{"formula": "AgTaO3 (silver tantalate)", "sg": "R-3c", "xc": "r²SCAN", "bulk modulus [GPa]": 182}
{"formula": "Ga9Ge2SiBiAs5", "sg": "Cm", "xc": "r²SCAN", "formation energy [eV per atom]": -0.16}
{"formula": "ZnHfN2", "sg": "P3m1", "xc": "NEVPT2", "energy of Co²⁺'s ⁴T1(F) band [eV]": 0.85, "energy of Co²⁺'s ⁴T1(P) band [eV]": 2.38}
{"formula": "Li2MgSiTe4", "sg": "I-42m", "xc": "r²SCAN+rVV10", "bulk modulus [GPa]": 31}
{"formula": "CoMnSnF6", "sg": "R3", "xc": "HSE", "calculated band gap [eV]": 4.71}
{"formula": "pyrochlore-type scandium disilicate", "xc": "r²SCAN", "density [g/cm³]": 4.28, "energy above competing phases [meV/atom]": 71, "cohesive energy [eV/atom]": 6.74, "observed": "density 4.28 g/cm³ (pyrochlore)"}
{"formula": "magnesium scandium selenide spinel", "xc": "HSE", "calculated band gap [eV]": 2.01, "observed": "optical gap 2.3 eV (a weak edge, below a stronger one near 2.8 eV, at 295 K, from a Tauc plot of absorption, on a powder)"}
{"formula": "ScTi3Ru6Si2", "sg": "Immm", "case": "neutral Ti vacancy, Ti-rich", "xc": "r²SCAN", "formation energy [eV]": 4.59}